First-principles data

CdI2-type SnSe2
functional: HSE12
calculated band gap: 1.5 eV
observed: optical gap 1.21 eV (300 K, piezoreflectance)